First-principles data

tetragonal TiWAl2 (space group P4/mmm) by PET-MAD-S 1.6 (machine-learned potential) => GH 68.59 GPa, aggregate Young's modulus Y (VRH) 178.1 GPa, C11 293.2 GPa, C12 51.26 GPa, C13 108.2 GPa, C33 205.4 GPa
rocksalt ZnO (space group Fm-3m) by DFT (PBE) => GH 61.33 GPa, aggregate Young's modulus Y (VRH) 163.9 GPa, C11 219.6 GPa, C12 140.6 GPa, C44 82.35 GPa, maximum zone-centre phonon frequency ω_max of the modelled cell 434.5 cm-1; vs measured: ZnO (hexagonal, P63mc): shear modulus 45 GPa (polycrystal, 293 K); ZnO (wurtzite, P63mc): Young's modulus 124 GPa (Voigt average from measured single-crystal stiffnesses)
orthorhombic W2IrPt (space group Pmm2) by PET-OMAD-S (machine-learned potential) => GH 158.0 GPa, aggregate Young's modulus Y (VRH) 408.3 GPa, Poisson's ratio (Hill) 0.292, longitudinal sound velocity vl (polycrystalline) 5.053 km s⁻¹, speed of sound (shear waves, polycrystal) 2.739 km s⁻¹, Debye temperature from elastic constants 369.9 K
hexagonal LiTaO3 (space group P6_322) by PET-OMAD-S (machine-learned potential) => GH 128.2 GPa, aggregate Young's modulus Y (VRH) 312.3 GPa, Poisson's ratio (Hill) 0.218, longitudinal sound velocity vl (polycrystalline) 6.653 km s⁻¹, speed of sound (shear waves, polycrystal) 3.997 km s⁻¹, Debye temperature from elastic constants 615.9 K; vs measured: LiTaO3 (R3c): Young's modulus 200 GPa (approximate value), longitudinal speed of sound 6.16 km/s, Debye temperature 452 K (diffraction, tantalum-rich crystal, X-ray Debye-Waller factor); LiTaO3 (trigonal, R3c): shear modulus 92.02 GPa (298 K, Hill average of single-crystal elastic constants), Poisson's ratio 0.207 (298 K, Hill average of single-crystal elastic constants), transverse speed of sound 3.514 km/s (298 K, Hill average of single-crystal elastic constants)
rhombohedral GaBP2 (space group R3m), uniaxially strained by +4.5% along [11-20] by DFT (PBEsol) => GH 74.06 GPa, aggregate Young's modulus Y (VRH) 177.7 GPa, total energy per atom referenced to zero strain 16.62 meV/atom, uniaxial tensile stress (negative in compression) 7.481 GPa, Poisson's ratio (Hill) 0.200, longitudinal sound velocity vl (polycrystalline) 7.319 km s⁻¹
CsCl-type RhAl by PET-OMAD-S (machine-learned potential) => GH 99.11 GPa, aggregate Young's modulus Y (VRH) 253.3 GPa, C11 299.4 GPa, C12 135.8 GPa, C44 112.7 GPa, maximum zone-centre phonon frequency ω_max of the modelled cell 328.7 cm-1
antifluorite Mg2Ge (space group Fm-3m) by DFT (PBEsol) => GH 43.37 GPa, aggregate Young's modulus Y (VRH) 102.2 GPa, C11 112.4 GPa, C12 23.26 GPa, C44 42.60 GPa, Poisson's ratio (Hill) 0.178; vs measured: shear modulus 46.8 GPa (Voigt average from measured stiffnesses), C11 117.9 GPa, C12 23 GPa (single crystal, 298 K, adiabatic), C44 47 GPa (single crystal, 298 K, adiabatic)
tetragonal Pb2SnSe2Te (space group I4/mmm) by PET-MAD-S 1.6 (machine-learned potential) => GH 13.36 GPa, aggregate Young's modulus Y (VRH) 36.37 GPa, C11 71.64 GPa, C12 46.47 GPa, C13 12.28 GPa, C33 107.7 GPa
wurtzite InN, -1.5% (0001) biaxial strain by DFT (PBEsol) => GH 53.35 GPa, aggregate Young's modulus Y (VRH) 142.9 GPa, C11 225.4 GPa, C12 120.1 GPa, C13 97.02 GPa, C33 250.5 GPa; vs measured: InN (P63mc): C11 225 GPa (film, grazing-incidence inelastic x-ray scattering), C13 108 GPa (film, grazing-incidence inelastic x-ray scattering), C33 265 GPa (film, grazing-incidence inelastic x-ray scattering); unstrained InN (wurtzite, P63mc): C12 104 GPa (300 K)
wurtzite InSb (space group P6_3mc), optimized starting from the Cmc2_1 phase by PET-OMAD-S (machine-learned potential) => GH 19.27 GPa, aggregate Young's modulus Y (VRH) 50.66 GPa, total energy per atom referenced to the zinc-blende (B3) structure 4.50 meV/atom, Poisson's ratio (Hill) 0.315, empirically predicted hardness HV 2.910 GPa, longitudinal sound velocity vl (polycrystalline) 3.542 km s⁻¹; vs measured: InSb (F-43m): Knoop hardness 220 kgf/mm² (25 g load, orientation-dependent), longitudinal speed of sound 3.66 km/s (298 K); InSb (sphalerite, F-43m): Poisson's ratio 0.27; InSb (zincblende, F-43m): shear modulus 24.2 GPa (isotropic polycrystal average), Young's modulus 61.9 GPa (isotropic polycrystal average)
rutile SnO2, -1% (001) biaxial strain by DFT (PBEsol) => GH 88.75 GPa, aggregate Young's modulus Y (VRH) 232.8 GPa, C11 244.1 GPa, C12 181.6 GPa, C13 155.6 GPa; vs measured: unstrained SnO2 (P42/mnm): shear modulus 98 GPa (polycrystal, ultrasonic), Young's modulus 233 GPa, C13 156 GPa (single crystal, ultrasonic pulse superposition); unstrained SnO2 (cassiterite (rutile structure), P42/mnm): C11 261.7 GPa (298 K), C12 177.2 GPa (298 K)
rock-salt NaF (space group Fm-3m) by PET-OMAD-S (machine-learned potential) => GH 31.29 GPa, aggregate Young's modulus Y (VRH) 76.54 GPa, C11 97.92 GPa, C12 20.11 GPa, C44 27.04 GPa, maximum zone-centre phonon frequency ω_max of the modelled cell 275.3 cm-1; vs measured: shear modulus 31 GPa (polycrystal, 298 K), Young's modulus 76.99 GPa (NaCl structure, polycrystal, 298 K, Voigt-Reuss-Hill average of single-crystal constants, from single-crystal elastic constants), C11 93.3 GPa (300 K, ultrasonic pulse-echo), C12 24.2 GPa (single crystal), C44 28.1 GPa (rocksalt)
HfNbN2 (space group P-6m2) by PET-OMAD-S (machine-learned potential) => GH 137.9 GPa, aggregate Young's modulus Y (VRH) 352.6 GPa, C11 459.6 GPa, C12 167.4 GPa, C13 167.3 GPa, C33 458.9 GPa
tetragonal GaBAs2 (space group P-4m2), uniaxially strained by -1.2% along [110] by DFT (PBEsol) => GH 67.38 GPa, aggregate Young's modulus Y (VRH) 164.6 GPa, total energy per atom referenced to zero strain 1.067 meV/atom, uniaxial tensile stress (negative in compression) -1.410 GPa, Poisson's ratio (Hill) 0.222
calcite-type GaBO3 by DFT (PBEsol) => GH 107.2 GPa, aggregate Young's modulus Y (VRH) 273.2 GPa, C11 427.4 GPa, C12 160.4 GPa, C13 108.7 GPa
NbMoAlC (space group P-6m2) by SevenNet-0 (machine-learned potential) => GH 50.37 GPa, aggregate Young's modulus Y (VRH) 136.8 GPa, C11 238.6 GPa, C12 138.0 GPa, C13 120.3 GPa, C33 218.8 GPa
cubic LiIrIn2 (space group Fm-3m) by PET-OMAD-S (machine-learned potential) => GH 37.87 GPa, aggregate Young's modulus Y (VRH) 101.9 GPa, C11 129.1 GPa, C12 100.1 GPa, C44 70.37 GPa, Poisson's ratio (Hill) 0.345
akimotoite (MgSiO3) (space group R-3), P = 6 GPa by PET-OMAD-S (machine-learned potential) => GH 134.6 GPa, aggregate Young's modulus Y (VRH) 336.6 GPa, C11 463.0 GPa, C12 161.8 GPa, C13 102.5 GPa, C33 381.9 GPa; vs measured: MgSiO3 (akimotoite, R-3) at ambient pressure: shear modulus 132 GPa; MgSiO3 (ilmenite structure, R-3) at ambient pressure: C12 168 GPa (298 K), C13 70 GPa (298 K); MgSiO3 (ilmenite, R-3) at ambient pressure: C11 472 GPa (single crystal), C33 382 GPa (single crystal); MgSiO3 (phase not stated) at ambient pressure: Young's modulus 90 GPa (ceramic)
orthorhombic PbSi3O8 (space group Immm) by DFT (PBEsol) => GH 115.8 GPa, aggregate Young's modulus Y (VRH) 297.5 GPa, maximum zone-centre phonon frequency ω_max of the modelled cell 878.0 cm-1, Poisson's ratio (Hill) 0.285, longitudinal sound velocity vl (polycrystalline) 7.869 km s⁻¹, speed of sound (shear waves, polycrystal) 4.317 km s⁻¹
B4 MgSe by DFT (PBEsol) => GH 14.47 GPa, aggregate Young's modulus Y (VRH) 39.42 GPa, total energy with respect to the NaCl-type structure 44.89 meV/atom, Poisson's ratio (Hill) 0.362, longitudinal sound velocity vl (polycrystalline) 4.518 km s⁻¹
hexagonal Zr2RuN (space group P6_3/mmc) by PET-MAD-S 1.6 (machine-learned potential) => GH 85.62 GPa, aggregate Young's modulus Y (VRH) 223.7 GPa, C11 324.1 GPa, C12 101.5 GPa, C13 129.7 GPa, C33 367.6 GPa
rocksalt RbCl (space group Fm-3m) by DFT (PBEsol) => GH 8.41 GPa, aggregate Young's modulus Y (VRH) 21.60 GPa, C11 39.31 GPa, C12 5.39 GPa, C44 5.04 GPa, maximum zone-centre phonon frequency ω_max of the modelled cell 123.8 cm-1; vs measured: shear modulus 7.63 GPa, Young's modulus 19 GPa (polycrystal, 298 K), C11 36.24 GPa (cubic, single crystal, 300 K), C12 6.2 GPa (single crystal, 300 K), C44 4.68 GPa (cubic, single crystal, 300 K)
trigonal TiSiC2 (space group P3m1), uniaxially strained by +1% along [1-100] by DFT (PBEsol) => GH 77.30 GPa, aggregate Young's modulus Y (VRH) 202.1 GPa, total energy per atom referenced to zero strain 0.837 meV/atom, uniaxial tensile stress (negative in compression) 2.379 GPa, Poisson's ratio (Hill) 0.307, longitudinal sound velocity vl (polycrystalline) 8.770 km s⁻¹
tetragonal Sn2GeSi (space group P-4m2) by DFT-LDA => GH 41.13 GPa, aggregate Young's modulus Y (VRH) 100.8 GPa, C11 122.4 GPa, C12 20.11 GPa, C13 41.37 GPa